When Rb5AgSe3 (P-62m) is calculated with r2SCAN+D3(BJ) (remark: doubtful: it includes the strain energy of another functional's geometry), the enthalpy of formation is -0.99 eV atom⁻¹.

We ran r2SCAN+D3(BJ) on NbOCl$_3$ (niobium oxytrichloride) (P4$_2$/mnm, #136) (at 1.5 GPa) and found that its electron effective mass m* is 1.05 m₀.

We ran DFT (PBEsol) on ordered Ta$_{0.5}$Nb$_{0.5}$N (P$\bar{6}$, #174) and found that its lattice parameter a is 5.189 Å, its length of lattice vector c is 5.789 Å, its D$_{calc}$ is 11.14 g/cc and its ⟨d$_{NN}$⟩ is 2.073 Å.

We ran r2SCAN+rVV10 on Bi2 Ge1 Sb2 Te7 (P3m1, #156) and found that its theoretical E$_g$^dir is 0.428 eV.

We ran rev-vdW-DF2 on ordered Cd$_{0.5}$Hg$_{0.5}$S (P3m1, #156) and found that its atomic volume is 26.0 Å³ per atom.

When unstrained LiNbO3 (R3c) is measured, the volume is 10.62 Å³/atom (293 K, diffraction). When ferroelectric lithium niobate (R3c, #161) (-3% [1$\bar{1}$00] uniaxial strain) is calculated with MACE-MPA-0+D3(BJ) (machine-learned potential), the atomic volume is 10.7 Å³ per atom.

When Fe3 Ni5 (Pmm2, #25) is calculated with PET-OMat-S (machine-learned potential), the lowest zone-centre optic mode frequency (negative when imaginary) is 122.6 1/cm.

We ran r2SCAN meta-GGA on YAgOSe (R3m) (on the lattice of YAgOTe) and found that its theoretical E$_g$^dir is 0.569 eV.